Calculations on WC-type VN [#187] with r²SCAN yield a plasma energy of 1.6 eV, a root mean square Fermi speed of 0.30 ×10⁶ m/s, a coupling weighted logarithmic mean phonon energy of 38 meV, a coupling weighted root mean square phonon energy of 54 meV, a lambda times mean square phonon energy of 160 meV² and a phonon energy below which half of lambda lies of 48 meV. Measurements on VN (Fm-3m) find a plasma energy of 6.4 eV (film, 300 nm, spectroscopic ellipsometry).
With r²SCAN, we obtain for MoTe₂O₇ [#14] a rms displacement at 298 K (O, a) of 0.123 Å, a rms displacement at 298 K (O, b) of 0.117 Å and a rms displacement at 298 K (O, c) of 0.116 Å.
Calculations on Heusler SnMnCu₂ with r²SCAN yield a nearest neighbours (Cu–Mn) of 2.68 Å and a nearest neighbours (Cu–Sn) of 2.68 Å.
Calculations on Zn₃HgS₄ [#215] with r²SCAN yield a volume of 21.0 Å³/atom.
With r2SCAN+rVV10, we obtain for Mg₃K₂Cl₈ [#12] (at 300 K) a lattice thermal conductivity of 1.6 W/(m K), an isotopically pure lattice thermal conductivity of 1.6 W/(m K), a lattice thermal conductivity in 100 nm grains of 1.3 W/(m K), a lattice thermal diffusivity of 1.1 mm²/s, an isochoric heat capacity of 1.49 MJ/(m³ K) and a heat capacity weighted anharmonic linewidth percent of frequency of 4.5.
With r²SCAN, we obtain for KNdPdO3 [C2/m] a mean electronic permittivity of 5.10, a mean static permittivity of 12.8, a mean polar phonon of 46 meV and a mean phonon of 33 meV.
With r2SCAN+rVV10, we obtain for HgBaGeSe₄ [#40] (remark: without LO-TO splitting) a highest zone-center phonon frequency of 296 cm-1.
With r²SCAN, we obtain for SnRhSm [#189] a resistivity at 300 K (a) of 100 μΩ cm and a resistivity at 300 K (c) of 48 μΩ cm.
With r2SCAN+rVV10, we obtain for anti-CdCl2-type Cs2O [R-3m] a rms displacement along one axis at 298 K (Cs) of 0.169 Å and a rms displacement along one axis at 298 K (O) of 0.194 Å.
Calculations on holes in rock-salt ZnO [Fm-3m] with r2SCAN + SOC yield a Seebeck coefficient at 900 K (doping 1e+18 per cm³) of 901 μV/K, a Seebeck coefficient at 900 K (doping 1e+19 per cm³) of 704 μV/K, a Seebeck coefficient at 900 K (doping 1e+20 per cm³) of 506 μV/K and a Seebeck coefficient at 900 K (doping 1e+21 per cm³) of 308 μV/K.
With r²SCAN, we obtain for Mo2C [R-3m] a phonon energy below which half of the resistivity at 77 K lies of 21 meV.
Calculations on K2CuP [Cmcm] with r2SCAN+rVV10 yield a vibrational free energy (50 K) of 26 meV/atom, a vibrational free energy (100 K) of 21 meV/atom, a vibrational free energy (200 K) of -2 meV/atom, a vibrational free energy (298 K) of -36 meV/atom, a vibrational free energy (600 K) of -185 meV/atom and a vibrational free energy (1000 K) of -441 meV/atom.
Calculations on CaZnSiO4·H2O [Cc] with r²SCAN yield a rms displacement along one axis at 298 K (Ca) of 0.083 Å, a rms displacement along one axis at 298 K (Zn) of 0.084 Å, a rms displacement along one axis at 298 K (H) of 0.147 Å, a rms displacement along one axis at 298 K (Si) of 0.070 Å and a rms displacement along one axis at 298 K (O) of 0.094 Å.
Calculations on tetragonal TlSe [#140] with r2SCAN+rVV10 yield a volume of 28.3 Å³/atom. When TlSe (I4/mcm) is measured, the volume is 28.02 Å³/atom (diffraction).
Calculations on corundum-type Nb₂Mg₄O₉ (at 300 K) with r²SCAN yield a median free path (heat carriers) of 49 nm, a median speed (heat carriers) of 4.1 km/s and a median lifetime (heat carriers) of 11 ps.
Calculations on AgInSiS4 [I-4] with r²SCAN yield a nearest neighbours (Si–S) of 2.13 Å, a nearest neighbours (In–S) of 2.48 Å and a nearest neighbours (Ag–S) of 2.55 Å.